Li3Lu3Si2C (P-62m) / DFT (r2SCAN) / cell volume per atom 16.8 Å³/atom
GeMgRb₂S₄ (C2, #5) / r2SCAN+rVV10 / density ρ 2.88 g/cm³ / energy above the convex hull of competing phases 37 meV atom⁻¹ / E_coh 3.71 eV atom⁻¹
O₄SiZn₂ (I4̄2m, #121) / DFT (r2SCAN) / electron band mass 0.38 mₑ
Sb(OH)2Br (Fmm2) / hybrid DFT (HSE06) / calculated direct band gap 3.39 eV
AsCa₃Ga₄ (R3̄m, #166) / r2SCAN, from the Fermi surface / ⟨ωp⟩ 2.17 eV
CaNSr (R3m, #160) / DFT (PBEsol) / resistivity ρ at 300 K 10.8 μΩ cm
BaOSZn (Cmcm, #63) / DFT (r2SCAN) / net spin moment 0.00 μ_B/atom
RbMg2Sb2H (P3m1) / DFT (PBE) / calculated direct band gap 0.78 eV
Ca₃O₄Pd (C2/m, #12) / DFT (r2SCAN) / cell volume per atom 13.3 Å³/atom
AsF₆Sb (Pm, #6) / DFT (r2SCAN) / max. k_t² 49.2 % / highest longitudinal piezoelectric charge constant 67.4 pC/N / maximum longitudinal piezoelectric stress coefficient 1.24 C m⁻² / max. clamped-film piezoelectric constant e31,f 0.81 C m⁻² / maximum piezoelectric voltage constant g33 412.5 mV m/N / (e31,f²/ε)_max 9.1 GPa
F₂₃Hg₆Na₃Sn₄ (C2, #5) / r2SCAN with independent particles and HSE06's gap, at 589 nm / birefringence at 589 nm (if below the direct band gap) 0.659 / refractive index at 589 nm (for photon energies below the direct gap) 1.88
ISbZn₂ (P4̄m2, #115) / r2SCAN+rVV10 / electron band mass 0.19 mₑ
antifluorite Li₂Te / hybrid DFT (HSE06) / calculated direct band gap 4.04 eV / density ρ 3.45 g/cm³ / energy above the convex hull of competing phases -241 meV atom⁻¹ [lab value: density = 3.39 g/cm³ (fluorite, X-ray)]
LuN₂Nb (P6₃/mmc, #194) / DFT (r2SCAN) / optical dielectric constant 18.88 / min. optical phonon freq. (Γ point) 86 1/cm / top of the phonon spectrum at Γ with the LO–TO correction applied 673 1/cm
Na₃S₃Sb (R3m, #160) / hybrid DFT (HSE06) / calculated band-gap energy 1.25 eV
PbS (Cmcm, #63) / hybrid DFT (HSE06) / calculated direct band gap 1.63 eV [lab value: PbS (rocksalt, Fm-3m): smallest direct gap = 0.41 eV (300 K, direct)]
ordered Na₀.₅Li₁.₅SO₄ (P3̄, #147) / PBEsol, harmonic / minimum PBEsol ω_opt at Γ (< 0 if imaginary) 61 1/cm / ω_max(Γ) (PBEsol, no NAC) 1178 1/cm / min ωph(q) over cell-doubling q (PBEsol, < 0 if imaginary) 35 1/cm / most negative phonon frequency (PBEsol, 0 if no imaginary modes) 0 1/cm / maximum phonon frequency (PBEsol) 1242 1/cm / ⟨ωph⟩ from PBEsol 457 1/cm
BiF₄HgSn₂ (P1̄, #2), no spin / DFT (r2SCAN) / formation energy from the elements -1.73 eV atom⁻¹
F₆K₃Tb (R3, #146) / r2SCAN, for one domain at 0 K / absolute value of the piezoelectric charge constant d33 along the c axis 12.6 pC/N
BaGaHSi (P3m1, #156) / hybrid DFT (HSE06) / formation energy from the elements -0.48 eV atom⁻¹
Br₈Hg₂PdRb₂ (C2/m, #12) / r2SCAN+rVV10 / formation energy from the elements -0.99 eV atom⁻¹
Nb3AuB4 (P-6m2) / DFT (r2SCAN) / density ρ 9.34 g/cm³ / energy above the convex hull of competing phases 97 meV atom⁻¹ / DOS at EF 0.47 per eV per atom
CaFe2O4-type BaHo₂O₄ / DFT (r2SCAN) / formation energy from the elements -3.64 eV atom⁻¹
PtRb₂S₂ (Immm, #71) / r2SCAN+rVV10 / net spin moment 0.00 μ_B/atom
CsH (Cmcm) / the Bethe-Salpeter equation (on r2SCAN's bands) / total oscillator strength density of the lowest-lying bright exciton 1.49 per nm³ / singlet–triplet exchange splitting of the lowest exciton 218.1 meV / polarization-maximized oscillator strength of the lowest bright excitonic transition 4.5 per nm³ / BSE binding energy of the lowest singlet exciton 0.526 eV / energy difference ΔE between the lowest bright exciton and the lowest singlet state 24 meV
Pd4S (P-421c) / r2SCAN+rVV10 / net spin moment 0.00 μ_B/atom
ISn (R3̄m, #166) / r2SCAN+rVV10 / formation energy from the elements -0.24 eV atom⁻¹
antifluorite Rb₂Se / DFT (r2SCAN) / cell volume per atom 43.5 Å³/atom [lab value: volume = 42.97 Å³/atom (diffraction)]
BaSb₂Zn (P2₁/m, #11) / r2SCAN+rVV10 (remark: only rough, in a semimetal) / principal plasma energy ratio ħω_p,mid/ħω_p,max 0.83
AsClSi (Pmn2₁, #31) / rev-vdW-DF2 / net spin moment 0.00 μ_B/atom
Ti2O (Pnnm) / DFT (r2SCAN) / cell volume per atom 12.0 Å³/atom
Pb₃RhSr (I4mm, #107) / DFT (PBEsol) / net spin moment 0.00 μ_B/atom